DFT results

With GGA-PBE, we obtain for cubic SnZr$_{5}$N$_{8}$ (space group F$\bar{4}$3m) a density ρ of 5.927 g/cm³, a mean nearest-neighbor separation of 2.142 Å, a lattice constant a of 9.165 Å and an average Zr-site bond length (first coordination sphere) of 2.204 Å.

Calculations on vacancy-ordered double perovskite cesium tellurium chloride with GGA-PBEsol yield a density ρ of 3.551 g/cm³, a mean nearest-neighbor separation of 2.805 Å, a lattice constant a of 10.43 Å and an average distance from the Cs site to its 12 nearest neighbors of 3.687 Å. In the lab, Cs2TeCl6 (Fm-3m) shows a density of 3.51 g/cm³ (cubic) and a = 10.47 Å (K2PtCl6 type (J1_1)).

Calculations on tetragonal RuNi$_{2}$Si$_{6}$ (space group I4/mmm) with GGA-PBEsol yield a density ρ of 5.233 g/cm³, a mean nearest-neighbor separation of 2.352 Å, a lattice constant a of 3.840 Å, a c-axis lattice parameter of 16.65 Å and an average distance from the Ni site to its 8 nearest neighbors of 2.343 Å.

Calculations on hexagonal tin ditelluride (space group P6$_{3}$mc) with PBE+D3(BJ) yield a density ρ of 6.795 g/cm³, a mean nearest-neighbor separation of 3.003 Å, a lattice constant a of 4.195 Å, a c-axis lattice parameter of 11.99 Å and an average distance from the Te site to its 3 nearest neighbors of 3.009 Å.

Calculations on cubic Cs$_{2}$LiInBr$_{6}$ (space group Fm$\bar{3}$m) with GGA-PBE yield a density ρ of 4.219 g/cm³, a mean nearest-neighbor separation of 2.975 Å, a lattice constant a of 11.09 Å and an average distance from the Li site to its 6 nearest neighbors of 2.820 Å.

Calculations on B2 LiMg (space group Pm-3m) with GGA-PBE yield a density ρ of 1.291 g/cm³, a mean nearest-neighbor separation of 2.967 Å, a lattice constant a of 3.425 Å and an average distance from the Mg site to its 8 nearest neighbors of 2.967 Å.

With r²SCAN, we obtain for orthorhombic NbTiSe$_{4}$ (space group Pmn2$_{1}$) a density ρ of 5.685 g/cm³, a mean nearest-neighbor separation of 2.531 Å, a lattice constant a of 3.530 Å and an average distance from the Se site to its 3 nearest neighbors of 2.565 Å.

Calculations on Sr2SnNbO6 (space group P4/mmm) with r²SCAN yield a density ρ of 5.976 g/cm³, a mean nearest-neighbor separation of 2.195 Å, a lattice constant a of 4.052 Å, a c-axis lattice parameter of 8.173 Å and an average distance from the Sn site to its 6 nearest neighbors of 2.035 Å.

Calculations on 1T-hafnium disulfide with PBE+D3(BJ) yield a density ρ of 6.244 g/cm³, a mean nearest-neighbor separation of 2.536 Å, a lattice constant a of 3.598 Å, a c-axis lattice parameter of 5.756 Å and an average distance from the Hf site to its 6 nearest neighbors of 2.536 Å. Experiment gives it a density of 6.18 g/cm³ (pycnometry) and a = 3.64 Å (hexagonal).

With LDA, we obtain for HfZrNb2W2 (space group Pmma) a density ρ of 12.49 g/cm³, a mean nearest-neighbor separation of 2.820 Å, a lattice constant a of 5.408 Å, a unit-cell edge length b of 5.327 Å, a c-axis lattice parameter of 7.600 Å and an average distance from the Nb site to its 6 nearest neighbors of 2.692 Å.

Calculations on orthorhombic CaGe (space group Cmcm) with GGA-PBE yield a density ρ of 3.724 g/cm³, a mean nearest-neighbor separation of 2.868 Å, a lattice constant a of 4.568 Å, a unit-cell edge length b of 10.88 Å, a c-axis lattice parameter of 4.044 Å and an average distance from the Ca site to its 15 nearest neighbors of 3.539 Å. Measurements on it find a = 4.57, b = 10.832, c = 3.998 Å (single crystal, 200 K, single-crystal X-ray diffraction, on the paper's own axes).

With r²SCAN, we obtain for monoclinic Al$_{3}$P$_{2}$As (space group Cm) a density ρ of 2.837 g/cm³, a mean nearest-neighbor separation of 2.383 Å, a lattice constant a of 14.53 Å, a unit-cell edge length b of 3.910 Å, a c-axis lattice parameter of 9.329 Å and an angle between the a and c axes of the conventional cell of 105.7 deg.